Computed values

Q: What does rVV10 give for a freestanding sheet of CdAg2P2S6 [C2/c, No. 15] (N = 2 layers) (remark: doubtful)?
A: The harmonic mean of the directional hole effective masses is 0.812 m0.

Q: What does r²SCAN+rVV10 give for a freestanding sheet of NiCl2 [P63mc, No. 186] (N = 3 layers)?
A: The harmonic mean of the directional hole effective masses is 0.826 m0 and the largest on-site spin moment is 1.595 μB.

Q: What does r2SCAN meta-GGA give for Tl4Ga4S6TeSe [Cm] (remark: doubtful)?
A: The harmonic mean of the directional hole effective masses is 1.003 m0.

Task: estimate the r2SCAN meta-GGA result for Al2GaAs2Sb [Imm2, No. 44] (remark: doubtful).
Answer: harmonic mean of the directional hole effective masses 0.210 m0

Task: estimate the r2SCAN meta-GGA result for AlInBaTe4 [P4/nbm, No. 125].
Answer: harmonic mean of the directional hole effective masses 0.753 m0

Task: estimate the DFT-LDA result for W2ZrO8 [P-3m1, No. 164].
Answer: harmonic mean of the directional hole effective masses 4.609 m0

Q: What does r2SCAN meta-GGA give for Zn4CdS2Se3 [Imm2, No. 44]?
A: The harmonic mean of the directional hole effective masses is 0.356 m0.

Task: estimate the r2SCAN meta-GGA result for NiMoO4 [Cmcm].
Answer: harmonic mean of the directional hole effective masses 1.543 m0 and largest on-site spin moment 1.672 μB
When NiMoO4 (C2/m) is measured, the ordered moment is 1.62 μB (for Ni, 1.5 K, neutron powder diffraction).

Q: What does GAM give for SnTiHfSe2S4 [Cm, No. 8]?
A: The harmonic mean of the directional hole effective masses is 0.486 m0.

Task: estimate the r²SCAN+D4 result for Al2In3P4Sb [R3m, No. 160].
Answer: harmonic mean of the directional hole effective masses 0.268 m0

Q: What does r2SCAN meta-GGA give for Nb2BaO6 [C2/m, No. 12] (remark: doubtful)?
A: The harmonic mean of the directional hole effective masses is 1.410 m0.

Q: What does r²SCAN+D3(BJ) give for a freestanding sheet of RhBr3 [C2/m, No. 12] (1 monolayer)?
A: The harmonic mean of the directional hole effective masses is 2.255 m0.

Task: estimate the r²SCAN+D4 result for a freestanding sheet of C3N2H4I [C2/m, No. 12] (N = 2 layers) (remark: doubtful).
Answer: harmonic mean of the directional hole effective masses 8.642 m0

Q: What does DFT (PBEsol) give for Cd4SSeTe2 [Amm2, No. 38]?
A: The harmonic mean of the directional hole effective masses is 0.133 m0.

Task: estimate the HSE06 hybrid DFT result for Al2AgLiSe4 [I-4, No. 82].
Answer: harmonic mean of the directional hole effective masses 1.369 m0

Task: estimate the r2SCAN meta-GGA result for In2Al3AgSe8 [P-4, No. 81].
Answer: harmonic mean of the directional hole effective masses 0.993 m0, G_VRH 17.27 GPa, modulus of elasticity (Hill average) 44.26 GPa, energy of mixing ΔE_mix (reference states: AgIn5Se8 and AgAl5Se8, both in space group P-42m) -3.461 meV atom⁻¹, isotropic Poisson ratio (VRH) 0.282 and longitudinal acoustic velocity (polycrystalline average) 3.486 km s⁻¹